Calculated properties

[PBE] PdNaPS4 [I4/mcm]: volume = 25 Å³ per atom [measured: volume 23.33 Å³/atom (diffraction)]
[HSE06] HfP2S6 [Fdd2]: theoretical least direct gap = 3.36 eV
[r2SCAN] TiScLiO4 [Cmcm]: volume = 12 Å³ per atom
[r2SCAN] Ni9Ti2Ge [R-3m]: density = 8.55 g/cm³, energy above competing phases = 49 meV/atom, cohesive energy = 4.94 eV/atom, states at Fermi level = 0.29 per eV per atom
[HSE06] La5C2I9 [Iba2]: theoretical least direct gap = 1.94 eV
[r2SCAN] TiH [P6_3/mmc]: volume = 9 Å³ per atom
[r2SCANh] Ag2InGaS4 [I-4]: energy of formation = -0.6 eV per atom
[r2SCAN+rVV10] NbCuS3 [P2_1/m]: net moment = 0.0 μB per atom
[r2SCAN] PdK3Cs4P2 [Cmcm]: net moment = 0.0 μB per atom
[r2SCAN] Ir3GdB2 [P6/mmm]: density = 15.55 g/cm³, cohesive energy = 7.03 eV/atom, states at Fermi level = 0.36 per eV per atom
[r2SCAN] YNi2 [Fd-3m]: volume = 15 Å³ per atom [measured: volume 15.36 Å³/atom (diffraction)]
[r2SCAN+U] Na4Co3F12 [P-1]: density = 3.59 g/cm³, energy above competing phases = 14 meV/atom
[PBEsol] SnCo2Fe2Ti3 [R-3m]: density = 7.84 g/cm³, states at Fermi level = 0.32 per eV per atom
[r2SCAN] CuNa7F9 [P1] (remark: the magnetic order is undecided): largest atomic moment = 0.76 μB, magnetisation = 0.05 T, lead of parallel spins over the best other order = 0.0 meV per magnetic atom
[r2SCAN+rVV10] MnO4H4 [Pc]: largest atomic moment = 2.41 μB, magnetisation = 0.00 T, lead of parallel spins over the best other order = -11 meV per magnetic atom
[r2SCAN+U] NiFeO5P [C2/c]: density = 4.29 g/cm³, energy above competing phases = 12 meV/atom